Zr6AgAuZn4 (I4/mmm) by TM (remark: doubtful: the cells may differ in a second way, such as a distortion that only some of them made, so their differences needn't come from the stated change) -> electronic density of states near the Fermi level (within about 0.4 eV) 0.908 states/eV per atom
MgLa₂ZrO₆ (R3̄), in the unit cell of MgLa₂TiO₆ by B3LYP -> lowest zone-centre optic mode frequency (negative when imaginary) -52.60 1/cm
MgZn₄Se₃Te₂ (R3m) by GGA-PBEsol -> heat of formation -0.64 eV/atom
CdAs2 (I4122), -4.5% biaxial strain in the (110) plane by r²SCAN -> volume per atom 23.8 Å3/atom
Zn₅Se₃STe (Cm), ε_biax = +1% in the (001) plane by HSE -> calculated Eg 2.01 eV
Ga₃P₂Sb (Imm2) by HSE -> calculated Eg^dir 1.482 eV; vs measured: Ga3P2Sb (alloy, F-43m): band gap = 1.65 eV (film)
ZnTe (F-43m) by B1WC -> calculated Eg 2.09 eV; vs measured: band gap = 2.26 eV
TaRh₂B₄ (Immm), +1.5% strain along [001], no Poisson relaxation by GGA-PBEsol (remark: without LO-TO splitting) -> highest phonon wavenumber at q = 0 (without LO–TO splitting) 722 1/cm